Simulation summary

Q: What does r2SCAN+rVV10 give for KICl₂ (P2₁/c)?
A: The formation energy is -1.31 eV per atom.

Task: estimate the r²SCAN result for Zr₃Al₂ (P4₂/mnm).
Answer: cell volume per atom 20.5 Å3/atom

Task: estimate the r²SCAN result for the 193Ir Mössbauer spectrum of RhIrZn₆ (Pmm2).
Answer: δ(Ir) relative to metallic Ir -0.42 mm/s

Task: estimate the r²SCAN result for CaPdIO₆ (P3̄1c).
Answer: electron effective mass in the ab plane 4.0 m_e

Task: estimate the r²SCAN result for Ba2YO4 (I4/mmm).
Answer: mean-field estimate of the ordering temperature 310 K, TCW 310 K and magnon band width 617 meV

Task: estimate the r²SCAN result for VCo₅Ga₂ (I4/mmm).
Answer: reflectivity (450 nm) 62 %, reflectivity (550 nm) 56 %, reflectivity (633 nm) 57 % and reflectivity (650 nm) 57 %

Task: estimate the r²SCAN result for YPt₄Al (Cmmm).
Answer: elastic constant C44 25.6 GPa, elastic constant C55 107 GPa and elastic constant C66 50.2 GPa

Task: estimate the r2SCAN+U result for rutile-type VF₂.
Answer: m* of holes parallel to the (001) plane 4.8 m_e and effective hole mass along the crystallographic c axis 11 m_e

Q: What does r2SCAN+rVV10 give for MgPu₂I₆ (C2/m)?
A: The computed direct band gap is 0.25 eV and the computed Eg (with SOC) is 0.15 eV.

Q: What does r²SCAN give for Sr₂N₂S (C2/c)?
A: The electron band mass is 1.30 m_e.

Q: What does r2SCAN+rVV10 give for CsPrSiTe₄ (P2₁/m)?
A: The cell volume per atom is 37.6 Å3/atom.

Task: estimate the r2SCAN+rVV10 result for Rb₃U₂HfTe₆ (C2/m).
Answer: formation energy -1.16 eV per atom

Q: What does r²SCAN give for breithauptite (NiSb) (P6₃/mmc)?
A: The σ_abs/V for a small spherical nanoparticle in water at λ = 400–700 nm is 18 μm²/μm³ and the σ_abs/V for a small spherical nanoparticle in water at λ = 700–1350 nm is 5.0 μm²/μm³.

Q: What does r²SCAN give for BaTeO₃ (P2₁/c)?
A: The density-of-states mass of conduction electrons is 2.7 m_e, the NC (300 K) is 1.1e+20 cm⁻³, the energy offset of the second conduction band from the first is 0.11 eV, the hole effective mass is 7.3 m_e, the mh* (DOS) is 19 m_e and the Nv at room temperature is 2.1e+21 cm⁻³.

Task: estimate the r²SCAN result for Zr₂TaAg (Pmmm).
Answer: cell volume per atom 20.4 Å3/atom

Task: estimate the r²SCAN result for SrLa₅Ag₆ (Cmmm).
Answer: cell volume per atom 28.0 Å3/atom

Q: What does r²SCAN give for Ag₃CuSe₂ (Ibam)?
A: The density is 7.41 g/cm³.
In experiments on Ag1.5Cu0.5Se (alloy, fcc, Fm-3m), the density is 7.95 g/cm³ (523 K, X-ray diffraction).

Q: What does r²SCAN give for Ag2MgAlS4 (I-4)?
A: The magnesium electric field gradient (Vzz) is -0.34 ×10²¹ V/m², the ηQ(Mg) is 0.00, the Mg quadrupolar coupling magnitude is 1.62 MHz, the max. NQR freq. (Mg) is 0.487 MHz, the aluminum electric field gradient (Vzz) is 0.09 ×10²¹ V/m² and the ηQ(Al) is 0.00.

Task: estimate the r²SCAN result for FeSi-type CoGe (remark: metallic, and in good metals electrons carry most of the heat).
Answer: B/G 1.83, longitudinal wave speed cL 5.41 km/s, transverse wave speed cT 3.04 km/s, vm 3.38 km/s, Debye temperature (ΘD) 439 K and amorphous limit of the lattice thermal conductivity 1.2 W/mK
When it is measured, the Debye temperature is 403 K (calorimetric, T^3 term of the low-temperature heat capacity).

Task: estimate the r²SCAN result for VWB3 (Cmcm).
Answer: average interband contribution to Im(ε) in the 800–2500 nm range 56

Task: estimate the r²SCAN result for ZnGa₄Al₇ (P3̄m1).
Answer: Fermi-level density of states 0.34 per eV per atom

Task: estimate the r²SCAN result for Au6Sn2Sb (C2/m).
Answer: B0 90 GPa

Task: estimate the HSE result for Na₂CdIrCl₈ (P2/m).
Answer: largest absolute integrated magnetization in any Ir atomic sphere 0.57 Bohr magnetons

Task: estimate the r2SCAN+rVV10 result for Ba₂IrAgN (P4/mmm).
Answer: Fermi-level density of states 0.37 per eV per atom